Calculated properties

Experiment gives LaSb (Fm-3m) a volume of 34.35 Å³/atom (diffraction). According to DFT (PBEsol), rock-salt LaSb (Fm-3m, cubic) has a V/N of 34.3 Å³/atom. At the DFT (r2SCAN) level, TiPtSi (titanium platinum silicide) (F-43m, cubic) shows a V/N of 16.8 Å³/atom. At the DFT (PBE) level, AgInAsCl (I2$_{1}$2$_{1}$2$_{1}$, orthorhombic) (-2% (001) biaxial strain) shows a V/N of 29.2 Å³/atom. When unstrained La4Rh3 (I-43d) is measured, the volume is 25.70 Å³/atom (diffraction). At the DFT (PBE) level, La4Rh3 (I-43d) (+1.5% biaxial strain in the (110) plane) shows a V/N of 26.7 Å³/atom. According to PET-OMat-S (machine-learned potential), WVO4 (P21/c) (+0.8% biaxial strain in the (010) plane) has a V/N of 11.6 Å³/atom. According to DFT (PBEsol), Cu$_{2}$ZnGeTe$_{4}$ (I-4, tetragonal) (-0.8% (001) biaxial strain) has a V/N of 26.4 Å³/atom. According to DFT (PBEsol), NaMgP (sodium magnesium phosphide) (P6$_{3}$mc, hexagonal) (+2.25% (0001) biaxial strain) has a V/N of 25.5 Å³/atom. At the DFT (r2SCAN) level, AgScS$_{2}$ (silver scandium sulfide) (R3m, rhombohedral) shows a V/N of 20.9 Å³/atom. According to DFT (PBEsol), GeSi4C5 (Cm) (+3% biaxial strain in the (100) plane) has a V/N of 11.1 Å³/atom. At the GFN1-xTB (tight binding) level, Ge5C3 (P3m1) (at 12 GPa) shows a V/N of 13.4 Å³/atom. At the DFT (PBEsol) level, MgZnAsF (P3m1, trigonal) (pressurized to 6 GPa) shows a V/N of 18.3 Å³/atom. At the DFT (r2SCAN) level, NaLaZr2O6 (Pmma) (Pmma order with 67% unlike pairs) shows a V/N of 13.6 Å³/atom. According to SevenNet-0 (machine-learned potential), ordered AlP$_{0.5}$As$_{0.5}$ (P3m1, trigonal) has a V/N of 22.1 Å³/atom. According to DFT (PBEsol), Pb$_{5}$C$_{4}$Ge (Imm2, orthorhombic) has a V/N of 20.6 Å³/atom. In experiments on unstrained BP (F-43m), the volume is 11.77 Å³/atom (diffraction). At the PBE+D3(BJ) level, zinc-blende BP (F-43m) (-2% uniaxial strain along [110]) shows a V/N of 11.5 Å³/atom. According to DFT (PBEsol), Ba$_{2}$TiSnO$_{6}$ (barium titanium tin oxide) (P4/mmm, tetragonal) has a V/N of 13.4 Å³/atom. At the SevenNet-l3i5 (machine-learned potential) level, Al$_{3}$As$_{2}$Sb (I-4m2, tetragonal) (Imm2-type ordering) shows a V/N of 26.0 Å³/atom. According to MEAM (force field), Fe$_{3}$Co$_{2}$Ni intermetallic (P2/m, monoclinic) (+2% (100) biaxial strain) has a V/N of 11.9 Å³/atom. At the MACE-MPA-0+D3(BJ) (machine-learned potential) level, LuBiAl2O6 (P4/mmm) (at 5 GPa) shows a V/N of 10.0 Å³/atom. According to DFT (PBEsol), Pb$_{2}$ZrSnO$_{6}$ (lead zirconium tin oxide) (P4mm, tetragonal) has a V/N of 14.1 Å³/atom. Experiment gives unstrained SiS2 (I-42d) a volume of 21.34 Å³/atom (diffraction). At the DFT (r2SCAN) level, tetragonal SiS$_{2}$ (I-42d, tetragonal) (+1.6% (001) biaxial strain) shows a V/N of 22.7 Å³/atom. According to r2SCAN+rVV10, BePtS$_{3}$ (beryllium platinum sulfide) (Cmcm, orthorhombic) (pressurized to 4 GPa) has a V/N of 17.2 Å³/atom. At the DFT-LDA level, Si$_{2}$GeO$_{6}$ (C222, orthorhombic) shows a V/N of 14.5 Å³/atom. At the DFT-LDA level, ordered Ta$_{0.25}$Nb$_{0.75}$Se$_{2}$ (P2/m, monoclinic) shows a V/N of 21.1 Å³/atom. According to revPBE+D3(BJ), AlB$_{5}$As$_{6}$ (P-6m2, hexagonal) has a V/N of 18.0 Å³/atom. According to PET-MAD-S 1.6 (machine-learned potential), HgSnN2 (R3m) (-2.4% uniaxial strain along [11-20]) has a V/N of 16.2 Å³/atom. In experiments on In2O3 (R-3c), the volume is 12.61 Å³/atom (diffraction). At the DFT (PBEsol) level, corundum-type In$_{2}$O$_{3}$ (R-3c, rhombohedral) shows a V/N of 12.7 Å³/atom. According to DFT (r2SCAN), Heusler VFe$_{2}$Al has a V/N of 11.3 Å³/atom. According to PW91, HfMo$_{2}$WN$_{2}$ (hafnium molybdenum tungsten nitride) (P4mm, tetragonal) has a V/N of 12.7 Å³/atom. At the DFT (PBEsol) level, ZrTa$_{6}$C$_{7}$ (zirconium tantalum carbide) (R-3m, rhombohedral) (+2% uniaxial strain parallel to [0001]) shows a V/N of 11.3 Å³/atom. At the DFT-LDA level, NaBiS2 (P4/mmm) (at 3 GPa) shows a V/N of 21.1 Å³/atom. At the DFT (PBEsol) level, WMo$_{5}$N$_{6}$ (tungsten molybdenum nitride) (C2/m, monoclinic) (+3% uniaxial strain parallel to [001]) shows a V/N of 10.0 Å³/atom.